DFT results

beta-CdTeO3 by HSE06, corrected for spin-orbit coupling -> calculated band gap 3.9 eV [measured: CdTeO3 (phase not stated): band gap = 3.9 eV (direct)]
O3-LiVO2 by DFT-PBE -> calculated band gap 0.0 eV
α-quartz GeO2 [P3121] by HSEsol -> calculated band gap 5.6 eV [measured: band gap = 6.6 eV (hexagonal, quartz type)]
beta-Ag2MoO4 by rev-vdW-DF2 -> calculated band gap 1.9 eV [measured: optical gap = 3.38 eV (the highest of five samples, the lowest being 3.30 eV, at an unstated temperature, by diffuse reflectance, on a powder)]